DFT results

| compound | space group | case | experiment | theory | remark | result |
|---|---|---|---|---|---|---|
| CdLaMg$_{2}$P$_{3}$ | No. 194 | - | - | PBEsol | - | CBM effective mass 0.52 m₀ |
| V$_{2}$Ba$_{2}$Se$_{2}$OF$_{2}$ | No. 139 | -1.5% uniaxial strain along [100] | - | r2SCAN | not the ground state | mean atomic volume 19.3 Å3/atom |
| NbTiMo4 | Cmm2 | - | - | r2SCAN | - | intrinsic resistivity at 300 K 13.6 uOhm cm |
| ZnCu$_{2}$SiSe$_{2}$Te$_{2}$ | No. 42 | - | - | r2SCAN | - | formation energy per atom -0.33 eV atom⁻¹ |
| VHf$_{3}$C$_{4}$ | No. 139 | - | - | BEEF-vdW | - | formation energy per atom -0.76 eV atom⁻¹ |
| ordered InP$_{0.6}$As$_{0.2}$Sb$_{0.2}$ | No. 8 | +0.75% biaxial strain in the (001) plane | - | PBEsol | - | lowest optical-branch frequency at the BZ center (negative for an imaginary mode) 40.71 cm⁻¹ |
| VYN$_{2}$ | No. 166 | on the lattice of YTaN2 | - | r2SCAN | - | density of states within about 0.2 eV of the Fermi energy 0.573 states/eV per atom; average electron speed at the Fermi level 2.567 10⁵ m/s; Drude plasma energy ħω_p averaged over directions 3.096 eV; basal-plane Drude plasma energy ħω_p 3.353 eV; intraband plasma energy for polarisation parallel to the c axis 2.502 eV; ρ × λ (directional average) 14.96 10⁻¹⁶ Ω m² |
| CsScGeBr6 | P312 | +4.5% shear strain between [11-20] and [0001] | - | PBEsol | - | calculated VBM–CBM gap 2.72 eV |
| AlBN$_{2}$ | No. 26 | +1% biaxial strain in the (001) plane | - | CHGNet 0.3.0 (machine-learned potential) | - | strain energy 2.047 meV atom⁻¹; average in-plane stress (σ$_{xx}$ + σ$_{yy}$)/2 (tensile > 0) 3.736 GPa |
| ordered In$_{0.5}$Al$_{0.5}$S$_{0.5}$Te$_{0.5}$ | No. 6 | - | - | PBEsol | without LO-TO splitting | highest optical phonon frequency at Γ 415 cm⁻¹ |
| Mg3AgCu2 | P-3m1 | - | - | PBEsol | - | intrinsic resistivity at 300 K 4.3 uOhm cm |
| PbSi4C | Imm2 | -2.4% uniaxial strain along [010] | - | HISS | - | density of states within about 0.2 eV of the Fermi energy 0.213 states/eV per atom; strain energy 4.840 meV atom⁻¹; uniaxial stress σ (positive in tension) -3.510 GPa |
| Ga5B3N6As2 | P3m1 | - | - | HSE06 | - | calculated VBM–CBM gap 0.00 eV |
| pyrite-type SnN$_{2}$ | - | - | - | LDA | - | mean atomic volume 10.6 Å3/atom |
| B$_{2}$Al$_{3}$P$_{2}$As$_{3}$ | No. 160 | - | - | LDA | - | mean atomic volume 17.9 Å3/atom |
| MnTaTe$_{4}$ | No. 10 | - | - | rVV10 | - | lowest optical-branch frequency at the BZ center (negative for an imaginary mode) 44.34 cm⁻¹ |
| CaCuSb | P4/nmm | - | CaCuSb (P63/mmc): volume = 23.29 Å³/atom (diffraction) | r2SCAN+SOC | - | mean atomic volume 22.9 Å3/atom |
| IrB | No. 187 | - | - | SCAN | - | density of states within about 0.2 eV of the Fermi energy 0.359 states/eV per atom; average electron speed at the Fermi level 5.329 10⁵ m/s |
| BiKSe$_{2}$ | No. 160 | at 1.5 GPa | BiKSe2 (alloy, Fm-3m) at ambient pressure: band gap = 0.84 eV (diffuse reflectance) | r2SCAN+D3(BJ)-ATM | - | calculated lowest direct band-gap energy E$_{dir}$ 1.783 eV |
| TiLi$_{2}$N$_{2}$ | No. 164 | on the lattice of Li2HfN2 | - | r2SCAN | - | ⟨d$_{NN}$⟩ 2.079 Å; average Ti-site bond length (6 nearest neighbors) 2.177 Å |
| HgZrTe$_{2}$ | No. 166 | - | - | HSE06 | - | calculated VBM–CBM gap 0.00 eV |
| HfMnN$_{2}$ | No. 156 | - | - | HSE06 | doubtful: a missing or small moment may come from starting with too little spin, or none | density of states within about 0.2 eV of the Fermi energy 0.292 states/eV per atom; average electron speed at the Fermi level 5.757 10⁵ m/s |
| ordered HgS$_{0.5}$Te$_{0.5}$ | No. 115 | +3% biaxial strain in the (001) plane | - | LDA | - | calculated VBM–CBM gap 0.00 eV |
| ordered Zn$_{0.5}$Hg$_{0.5}$S$_{0.25}$Se$_{0.25}$Te$_{0.5}$ | No. 35 | - | - | PBEsol | - | lowest optical-branch frequency at the BZ center (negative for an imaginary mode) 22.85 cm⁻¹ |